Simulation summary

GGA-PBEsol run on In3Ga2P2Sb3 [C2], Zn dopant on a Ga site (ZnGa), 1 in 6 finished: energy of substitution = 0.59 eV
GGA-PBEsol run on NbWCrN3 (niobium tungsten chromium nitride) [Cm], neutral Cr vacancy (VCr), 24-atom cell, from the pure elements finished: defect formation energy = 0.69 eV
r²SCAN run on TiPt2Ga [Pmmn] finished: length of lattice vector a = 4.620 Å, length of lattice vector b = 5.514 Å, c-axis length = 4.715 Å
MACE-MPA-0 (machine-learned potential) run on Cs2Rh2SeS3 [Cm] finished: E_f = -0.65 eV per atom
HSE run on lithium bromide, slab model of the (11-20) surface, about 8 Å thick, with Cl for the outermost Br finished: theoretical minimum vertical band gap = 6.435 eV
GGA-PBEsol run on SrAl2H2 [P-3m1] finished: E_f = -0.33 eV per atom
HSE run on U2Ni2Sn [P4/mbm], (100) surface, 6.7 Å film finished: work function Φ = 3.37 eV
rev-vdW-DF2 run on tetragonal lead(II) oxide, Nb dopant on a Pb site (NbPb), 1 in 16 finished: theoretical largest energy gap near the Fermi level = 1.292 eV, theoretical E_gap (HOMO-LUMO) = 0.000 eV; vs experimental value: undoped PbO (tetragonal alpha-PbO (litharge), P4/nmm): band gap = 1.8 eV (single crystal, reflectivity)